Compound, Symmetry, Case, Theory, Remark, Result, measured
Ag4InMg3, R-3m, (0001) in-plane biaxial strain of +0.5%, revTPSS, -, density of states N(E) averaged over approximately E_F ± 0.2 eV 0.253 states/eV per atom, -
H4ScZr, R-3m, at the lattice parameters of ScTiH4, GGA-PBEsol, -, density of states N(E) averaged over approximately E_F ± 0.2 eV 0.216 states/eV per atom, -
O6Pb2TiZr, P4/mmm, -, GGA-PBE, -, single-crystal elastic constant C13 100.9 GPa; single-crystal elastic constant C33 281.3 GPa; single-crystal elastic constant C44 76.98 GPa, -
As2Ga4P3Sb, Cm, -, GGA-PBEsol, -, "⟨d_NN⟩ (Sb site, 4-fold coordination) 2.706 Å", -
MoN2W, Cc, -, r²SCAN, -, average volume per atom 10.2 Å³ per atom, -
BGa2P3, Imm2, -, RPBE, -, electron effective mass 0.35 m_0, -
Cd5S2Se3, C2/m, +6.75% [100]/[010] shear strain, r²SCAN, doubtful, density of states N(E) averaged over approximately E_F ± 0.2 eV 0.030 states/eV per atom, -
CdO4Zn3, R3m, (0001) in-plane biaxial strain of +1.5%, GGA-PBEsol, -, E_strain 3.418 meV per atom; average in-plane stress (σ_xx + σ_yy)/2 (tensile > 0) 2.907 GPa, -
LiNbO3, R3m, -, MACE-MPA-0 (machine-learned potential), -, E_form -2.56 eV atom⁻¹, LiNbO3 (R3c): formation enthalpy -2.774 eV/atom
CoCs2F6Mg, P4/mmm, -, PBE+U, -, E_form -3.01 eV atom⁻¹, -
aragonite-type BLaO3, -, -, SevenNet-0 (machine-learned potential), -, average volume per atom 12.7 Å³ per atom, volume 12.52 Å³/atom (diffraction)
AgAl3, P-6m2, -, MACE-MPA-0 (machine-learned potential), -, E_form -0.02 eV atom⁻¹, -
KTl2AsO4, I-42m, -, SevenNet-l3i5 (machine-learned potential), -, average volume per atom 20.6 Å³ per atom, -
Pd2Sb2Sr, P4/nmm, -, LAK, doubtful: it includes the strain energy of another functional's geometry, E_form -0.71 eV atom⁻¹, -
TeZn, F-43m, (001) in-plane biaxial strain of +0.8%, PET-OMat-S (machine-learned potential), without LO-TO splitting, ω_max(Γ) 164 1/cm, "unstrained TeZn (zinc blende, F-43m): highest zone-centre phonon 177 cm⁻¹ (single crystal, 300 K, off-resonance Raman)"
B2BaO6Zr, R-3, -, optB88-vdW, -, hole eff. mass (directional harmonic avg.) 3.008 m_0, -
NiSi3Ti2, C222, -, PET-OMat-S (machine-learned potential), -, average volume per atom 13.8 Å³ per atom, -
BiNbTe4, Pmn21, -, PBE+D3(BJ), -, average volume per atom 30.0 Å³ per atom, -
In2HfGeO7, Cm, -, LAK, doubtful: it includes the strain energy of another functional's geometry, E_form -2.47 eV atom⁻¹, -
AlAu2, P6_3/mmc, -, r²SCAN, -, average volume per atom 16.6 Å³ per atom, -
LiNbO3-type GeO3Zn, -, (10-10) in-plane biaxial strain of -1%, DFT-LDA, -, calculated E_gap 2.01 eV, -
CuMnO2, P-1, +1.2% biaxial strain in the (100) plane, vdW-DF-cx, -, net magnetic moment μ 0.00 μ_B/atom, -
AgCrTe2, R3m, (0001) in-plane biaxial strain of +1%, GGA-PBE, -, net magnetic moment μ 0.75 μ_B/atom, -
WC-type NNb, P-6m2, (0001) in-plane biaxial strain of +0.5%, DFT-LDA, -, minimum optical phonon frequency ω_min at the Γ point (imaginary modes negative) 528.7 1/cm, -